Calculated properties

| formula | symmetry | system | theory | V/N [Å³/atom] | experiment |
|---|---|---|---|---|---|
| Sr2SiGeO6 | Fm-3m | - | MS0 | 10.5 | - |
| anti-NiAs-type niobium nitride | - | - | DFT-HSE06 | 10.4 | volume = 10.55 Å³/atom (diffraction) |
| Au3CuMg2Y2 | #107 | - | HSE12s | 20.3 | - |
| LaY3In4S12 | Pm | - | DFT-PBEsol | 21.7 | - |
| rocksalt titanium carbide | - | +0.75% axial strain in the [001] direction | AM05 | 9.9 | unstrained TiC (Fm-3m): volume = 10.13 Å³/atom (diffraction) |
| AuO4Sb | #15 | - | DFT-r2SCAN | 16.5 | - |
| InMgNi2 | #123 | - | vdW-DF-cx | 14.5 | - |
| Pd5In7 | I4mm | - | DFT-r2SCAN | 20.5 | - |